* LaTiO2S (P4/mmm): WC density of electronic states g(E) within roughly 0.2 eV on either side of the Fermi level 0.395 states/eV per atom
* Ti₂Zr₂HfN₅ (R3m): PBEsol a-axis lattice constant 3.119 angstrom, lattice parameter c 38.21 angstrom, density ρ 8.149 g/cm^3, average nearest-neighbor distance 2.191 angstrom, smallest first-neighbour distance of nitrogen 2.137 angstrom, distance from N to its farthest first-shell neighbor 2.280 angstrom
* Rb2Se3 (Cmc21), -0.75% uniaxial strain along [010]: PBEsol calculated lowest direct band-gap energy E_dir 0.848 eV
* columbite calcium metaniobate, +0.75% biaxial strain in the (001) plane: LDA mean atomic volume 12 Å3/atom [experiment: unstrained CaNb2O6 (Pbcn): volume = 12.41 Å³/atom (diffraction)]
* FeCsSe₂O₈ (P321): PBE+U a-axis lattice constant 5.475 angstrom, lattice parameter c 8.836 angstrom
* RbAu4Cd6 (P-6m2): vdW-DF density of electronic states g(E) within roughly 0.4 eV on either side of the Fermi level 0.357 states/eV per atom
* ZnHg₂Mg₃S₆ (P3m1): HSE06+D3(BJ) calculated E_gap 2.0 eV
* Ni₂NBr (P3m1): r2SCAN (remark: doubtful) ⟨vF⟩ 2.443 10⁵ m/s
* BiLiTe₂ (R-3m): PBE density ρ 6.519 g/cm^3, average nearest-neighbor distance 3.080 angstrom, a-axis lattice constant 4.415 angstrom, lattice parameter c 21.32 angstrom, Li-site bond length averaged over the 6 nearest neighbours 3.053 angstrom
* AlGa₂BN₄ (P3m1), at 8 GPa: PBEsol mean atomic volume 9 Å3/atom
* SiWO₅ (I4mm), at 3 GPa: PBE a-axis lattice constant 4.937 angstrom, lattice parameter c 8.498 angstrom, density ρ 4.682 g/cm^3, average nearest-neighbor distance 1.716 angstrom
* AlIn₂Cu₃O₆ (C2/m), +1.5% biaxial strain in the (010) plane: PBEsol (remark: doubtful) hole effective mass (harmonic mean over directions) 1.291 m_e
* Heusler TaRu2Al (Fm-3m): PBE mean atomic volume 15 Å3/atom
* MgZn2O3 (Imm2), at 15 GPa: vdW-DF-cx calculated E_gap 1.8 eV [experiment: MgZn2O3 (alloy, P63mc): band gap = 3.99 eV (film, optical transmission)]
* InSbNi₂O₆ (R3): PBEsol a-axis lattice constant 5.203 angstrom, lattice parameter c 13.97 angstrom, density ρ 6.842 g/cm^3, average nearest-neighbor distance 2.017 angstrom [experiment: a = 5.217, c = 14.017 Å (trigonal corundum-related Ni3TeO6 type, 295 K, hexagonal setting, X-ray powder diffraction)]
* Al7N2P3As2 (Imm2), +1% uniaxial strain along [001]: PBEsol (remark: doubtful: the gap is so narrow that the bands may be inverted) hole effective mass (harmonic mean over directions) 0.452 m_e
* In3SbSe3Te3 (Pm): PBE+D3(BJ) mean atomic volume 28 Å3/atom
* PdIn4 (Ccce): MACE-MPA-0 (machine-learned potential) formation enthalpy -0.2 eV per atom
* copper tungsten sulfide (Cu₂WS₄), 2D sheet, +2% biaxial strain in its plane: r2SCAN elastic strain energy 5.901 meV atom⁻¹, average in-plane stress σ2D (+ tensile, − compressive) 1.158 N/m
* Al₆NiCoRu₄ (Cmmm): LDA (remark: doubtful) density of electronic states g(E) within roughly 0.4 eV on either side of the Fermi level 0.528 states/eV per atom, degree of spin polarisation around EF -5.67 %
* antimony(III) selenide (Sb₂Se₃) (Pnma), +3% uniaxial strain along [010], other dimensions held: PET-MAD-S 1.6+D3(BJ) (machine-learned potential) elastic strain energy 5.015 meV atom⁻¹, stress along the uniaxial loading direction (positive for tension) 1.867 GPa
* Cd₂SeS (P-4m2), +1.5% biaxial strain in the (001) plane: HSEsol calculated lowest direct band-gap energy E_dir 1.512 eV
* cadmium(II) chloride (CdCl₂), 2D sheet: PBEsol EA 3.9 eV
* Cs2SnBr2I4 (Imm2), -0.8% uniaxial strain along [001]: PBE distance from Cs to its farthest first-shell neighbor 4.241 angstrom, ⟨ε⊥⟩ 0.224 %